Simulation summary

In experiments on Zn3In2S6 (P3m1), a = 3.87, c = 18.9 Å (X-ray diffraction). According to HSE, Zn₃In₂S₆ in P3m1 has a lattice constant a of 3.897 Å and a lattice constant c of 18.200 Å.
Measurements on Ba2ZnWO6 (Fm-3m) find a volume of 13.37 Å³/atom (diffraction). According to PBE0, Ba₂ZnWO₆ (barium zinc tungstate) in Fm3̄m has a volume of 13.4 Å³ per atom.
In experiments on FeO (Fm-3m), the bulk modulus is 152 GPa (magnesiowustite, isothermal). According to r2SCAN+U, rocksalt iron(II) oxide has a bulk modulus of 159 GPa.
According to revTPSS, lacunar spinel GaNb₄S₈ has a net magnetic moment of 0.00 μB per atom.
Measurements on CaAl2 (Fd-3m) find a bulk modulus of 47 GPa. According to LAK, C15 CaAl2 in Fd-3m has a bulk modulus of 66 GPa.
In the lab, Cd (P63/mmc) shows a longitudinal speed of sound of 2.78 km/s (bulk (plate) velocity), a transverse speed of sound of 1500 m/s (from measured elastic properties) and a Debye temperature of 209 K (A3). At the vdW-DF-cx level, hcp cadmium shows a longitudinal speed of sound of 3.17 km/s, a transverse speed of sound of 1.68 km/s and a Debye temperature of 196 K.
In experiments on Ba3NiSb2O9 (P63mc), a = 5.837, c = 14.392 Å (hexagonal elpasolite, X-ray diffraction). According to GGA-PBE, 6H-B phase of Ba₃NiSb₂O₉ has a lattice constant a of 5.863 Å and a lattice constant c of 14.514 Å.
According to r2SCAN0, fluorite-type AuIn₂ has an isotropic shear modulus of 26.1 GPa, an isotropic Young's modulus of 70.2 GPa, an isotropic Poisson's ratio of 0.342, an elastic constant C11 of 101 GPa, an elastic constant C12 of 60.3 GPa and an elastic constant C13 of 60.3 GPa.
Measurements on Li2B4O7 (I41cd) find a C33 of 55.4 GPa (tetragonal), a C44 of 57.3 GPa (tetragonal) and a C66 of 47.5 GPa (single crystal, 298 K). At the rev-vdW-DF2 level, Li₂B₄O₇ (lithium tetraborate) in I4₁cd shows an elastic constant C33 of 43.4 GPa, an elastic constant C44 of 53.9 GPa and an elastic constant C66 of 54.2 GPa.
When Ag2MoO4 (Fd-3m) is measured, the optical gap is 3.38 eV (the highest of five samples, the lowest being 3.30 eV, at an unstated temperature, by diffuse reflectance, on a powder). According to CAM-B3LYP, Ag2MoO4 in Fd-3m (on the r2SCAN structure) has a calculated least direct gap of 6.77 eV.
Experiment gives CsCeCdSe3 (Cmcm) a band gap of 2.4 eV (orthorhombic). According to LDA, CsCeCdSe₃ in Cmcm has a calculated band gap of 0.00 eV.
At the r2SCAN-L level, CsCuZrS₃ in Cmcm shows a volume of 24.0 Å³ per atom.
In the lab, K2Hg3Sn2S8 (Aea2) shows a = 19.563, b = 9.853, c = 8.467 Å (single crystal, single-crystal X-ray diffraction, on the paper's own axes). According to r2SCANh, alpha-K₂Hg₃Sn₂S₈ has a lattice constant a of 19.762 Å, a lattice constant b of 10.019 Å and a lattice constant c of 8.550 Å.
In experiments on KEuGeS4 (P21), the volume is 25.33 Å³/atom (167 K, diffraction). According to BLYP, KEuGeS₄ in P2₁ has a volume of 29.6 Å³ per atom.
Measurements on Co3O4 (Fd-3m) find a = 8.063 Å (spinel, calcined catalyst powder, 36.8 nm crystallites, XRD). According to revPBE, Co3O4 in Fd-3m has a lattice constant a of 8.161 Å.
At the revPBE+D3 level, Yb2CdS4 in Fd-3m (remark: in its own antiferromagnetic order) shows a net magnetic moment of 0.00 μB per atom.
Experiment gives SrSn2Se4 (Fdd2) a volume of 28.99 Å³/atom (293 K, diffraction). According to revPBE+D3, SrSn₂Se₄ in Fdd2 (remark: it relaxed far from the starting structure) has a volume of 28.5 Å³ per atom.
In experiments on CrBr3 (R-3), the saturation moment per atom is 0.75 μB. According to revPBE, rhombohedral chromium tribromide (remark: it relaxed far from the starting structure) has a net magnetic moment of 0.75 μB per atom.
Experiment gives C (Fd-3m) an electronic permittivity of 5.5 (diamond). According to r2SCANh, diamond (carbon) has an electronic permittivity of 5.66.
Experiment gives TiF3 (R-3c) a formation enthalpy of -1435 kJ/mol (298 K). At the r2SCAN+D3 level, rhombohedral titanium trifluoride in R3̄c shows a formation energy of -3.63 eV per atom.
According to r²SCAN, hauerite (manganese disulfide) has a calculated least direct gap of 1.30 eV.
When AgInO2 (R-3m) is measured, the volume is 14.63 Å³/atom (diffraction). At the vdW-DF-cx level, delafossite AgInO2 in R-3m shows a volume of 14.7 Å³ per atom.
In the lab, NaBO2 (R-3c) shows a volume of 11.08 Å³/atom (diffraction). According to PBE+D3, NaBO2 in R-3c has a volume of 10.8 Å³ per atom.
At the revTPSS, Reuss's bound, as under hydrostatic pressure level, body-centered orthorhombic beryllium hydride shows a bulk modulus of 21 GPa.
As measured, CeRh3 (Pm-3m) has a = 4.023 Å (diffraction). At the LAK level, CeRh3 in Pm-3m shows a lattice constant a of 4.113 Å.
In the lab, BaFe12O19 (P63/mmc) shows a = 5.888, c = 23.22 Å (magnetoplumbite). According to r2SCAN+rVV10, BaFe₁₂O₁₉ (barium hexaferrite) in P6₃/mmc has a lattice constant a of 5.858 Å and a lattice constant c of 23.027 Å.
Measurements on BaMnO3 (hexagonal, P63/mmc) find an ordered moment of 3 μB (for Mn, 1.8 K). At the PBE+U level, BaMnO₃ (barium manganite) in P6₃mc shows a spin moment of Mn of 2.65 μB.
As measured, Dy2S3 (Pnma) has a volume of 21.38 Å³/atom (diffraction). According to BEEF-vdW, alpha-dysprosium(III) sulfide has a volume of 21.8 Å³ per atom.
At the PBE+U level, Ba₃Cr₂O₈ (barium chromate(V)) in R3̄m shows a spin moment of Cr of 0.77 μB.
At the r2SCAN+D3 level, cubic rubidium borohydride in F4̄3m shows a calculated band gap of 6.46 eV.
When Ca3Cr2Si3O12 (Ia-3d) is measured, the volume is 10.79 Å³/atom (diffraction). According to rVV10, Ca₃Cr₂Si₃O₁₂ in Ia3̄d has a volume of 11.1 Å³ per atom.
In the lab, Ba2GdInTe5 (Cmc21) shows a = 4.501 Å (153 K, X-ray diffraction, on the paper's own axes). According to rev-vdW-DF2, Ba₂GdInTe₅ in Cmc2₁ has a lattice constant a of 4.567 Å, a lattice constant b of 20.209 Å and a lattice constant c of 14.105 Å.